Task: estimate the PBE+D3 result for InGa3Al2N6 (space group No. 115) (-1.5% equibiaxial strain in (001)).
Answer: calculated VBM–CBM gap 1.5 eV

Task: estimate the PBE+D3(BJ) result for an isolated sheet of Sb2Se2Te (-0.8% equibiaxial in-plane strain).
Answer: calculated VBM–CBM gap 0.9 eV

Q: What does HSE06@PBE give for ordered Mg0.5Zn0.5O (space group No. 160) (under biaxial strain of +1.5% in the (0001) plane, other dimensions fixed)?
A: The calculated VBM–CBM gap is 3.2 eV.
Experiment gives Mg0.5Zn0.5O (alloy) a band gap of 4.5 eV (film, metastable solid solution).

Task: estimate the HSE06@PBE result for zirconium tetrabromide (ZrBr4) (space group No. 13) (cell parameters taken from ZrCl4).
Answer: calculated VBM–CBM gap 3.6 eV

Task: estimate the r2SCAN result for BiTaS2Se2 (space group No. 156).
Answer: calculated VBM–CBM gap 0.0 eV

Task: estimate the HSE06 result for moschelite (HgI) (space group I4/mmm).
Answer: calculated VBM–CBM gap 2.3 eV
Measurements on it find a band gap of 2.37 eV (at 300 K, by optical absorption, on a single crystal).

Q: What does HSE06@PBE give for Mg3Zn5S8 (space group Pm) (-1% biaxial strain in the (100) plane)?
A: The calculated VBM–CBM gap is 3.6 eV.

Task: estimate the HSE06@PBE result for Nb2O5 (space group I4/mmm).
Answer: calculated VBM–CBM gap 2.9 eV
In the lab, Nb2O5 (amorphous) shows a band gap of 3.4 eV.